Calculated properties

BeZr6Cl12 [R-3, no. 148] | HSE | theoretical band gap 1.66 eV
Os2WSi [Pnma, no. 62] | GGA-PBE | theoretical band gap 0.00 eV
GaS [C2/m] | HSE | theoretical band gap 2.75 eV [experiment: GaS (P63/mmc): band gap 2.5 eV]
Tl2PoSe4 [C2/m] | HSE | theoretical band gap 0.97 eV
PbSnSeS [Pmc21] | HSE | theoretical band gap 1.38 eV
Na4Hg3Ge [R-3m] | r²SCAN | theoretical band gap 0.00 eV
ν-dysprosium borate | r²SCAN (remark: 4f levels left out) | theoretical band gap 6.15 eV
AuAlSiTe4 [C2, no. 5] | r²SCAN | theoretical band gap 0.92 eV
CaLa2PtO6 [P21/c, no. 14] | HSE | theoretical band gap 4.12 eV
Ac2S3 (actinium sulfide) [Pnma, no. 62] | HSE | theoretical band gap 1.94 eV
Cs3Au3As2 [R-3m, no. 166], start: HSE06 | GW (G₀W₀@HSE06) | theoretical band gap 2.37 eV
Mg2Ni4GeO8 [I4/mmm, no. 139] | GGA-PBEsol | theoretical band gap 0.76 eV
chalcopyrite CaGeN2 | GGA-PBE | theoretical band gap 2.65 eV
double perovskite Ba2YBiO6 [Fm-3m] | r2SCAN+rVV10 | theoretical band gap 2.86 eV
chalcopyrite AgAlSe2 [I-42d] | HSE | theoretical band gap 2.31 eV [experiment: band gap 2.7 eV (powder, diffuse reflectance)]
scheelite strontium tungstate [I41/a, no. 88] | DD-r2SCANH with spin-orbit coupling | theoretical band gap 7.71 eV
FrCsSe2 [I-4m2, no. 119] | HSE | theoretical band gap 1.95 eV
2H-cadmium iodide | HSEsol | theoretical band gap 3.29 eV [experiment: band gap 3.48 eV (an indirect gap, at 77 K, by optical absorption, on a single crystal)]
SrTa2O6 (strontium metatantalate) [P-31m, no. 162] | GGA-PBE | theoretical band gap 4.39 eV [experiment: SrTa2O6 (phase not stated): band gap 4.4 eV (powder)]
Th(AsO4)Cl [C2/m, no. 12] | DD-r2SCANH with spin-orbit coupling | theoretical band gap 7.18 eV
chalcopyrite TlCuS2 [I-42d] | HSE | theoretical band gap 0.00 eV
Rb3NiF7 [P4/mbm, no. 127] | r²SCAN | theoretical band gap 1.33 eV
NaBH4S4 [Pc] | r²SCAN | theoretical band gap 4.24 eV
Ni5Zr3Te6 [P1, no. 1] | r2SCAN+rVV10 | theoretical band gap 0.19 eV